Computed values

Cu₂S (space group P4₃2₁2), +1% axial strain in the [110] direction by PBE0 => calculated minimum vertical band gap 2.564 eV [expt.: Cu2S (monoclinic low chalcocite, P21/c): smallest direct gap 1.28 eV (nanostructure, film, UV-visible reflectance)]
NaZnP (space group P4/nmm) by MACE-MPA-0 (machine-learned potential) => isotropic shear modulus μ (Hill approximation) 23.45 GPa, Young's modulus (Voigt–Reuss–Hill average) 60.11 GPa, elastic stiffness c11 90.10 GPa, elastic stiffness c12 24.00 GPa, elastic stiffness c13 26.71 GPa, elastic stiffness c33 78.47 GPa
VSnSe4, sheet, +2% uniaxial strain along a shortest lattice vector, other dimensions held by PBEsol => mean NN distance 2.527 angstrom, vertical distance between the top and bottom atoms 3.095 angstrom, d_min(Se–first shell) 2.469 angstrom, maximum first-shell bond length around selenium 2.719 angstrom
ordered Mg₂Sn₀.₅Ge₀.₅ (space group P4/mmm) by PBE => formation energy from the elements -0.20 eV/atom
NaH (space group Fm3̄m), +2% isotropic strain within the (001) plane by LDA => ε(0) 9.8
AlInPAs (space group R3m), -0.8% isotropic strain within the (112̄0) plane by PET-OMat-S (machine-learned potential) => average volume per atom 24.6 Å³ per atom
TiO₂ (anatase) by mBJ => calculated minimum vertical band gap 3.411 eV [expt.: smallest direct gap 3.98 eV (anatase, experiment quoted from earlier work)]
zinc-blende GaAs (space group F4̄3m) by PBE => average volume per atom 23.8 Å³ per atom [expt.: volume 22.59 Å³/atom (diffraction)]
Ga₂AlAs₃ (space group P3m1), +1.2% isotropic strain within the (0001) plane by GLLB-SC => harmonic average of the effective mass of holes over crystal directions 0.186 m_e
BaY₂HfO₆ (space group R32) by MACE-MPA-0 (machine-learned potential) => formation energy from the elements -3.25 eV/atom
SnNbMoSe₆ (space group P3m1), at a pressure of 4 GPa by rev-vdW-DF2 => calculated E_gap 0.00 eV
ZrTiSnSe₆, ultrathin sheet, isotropic in-plane strain of -1.2% by PBEsol => valence band maximum below the vacuum level 5.46 eV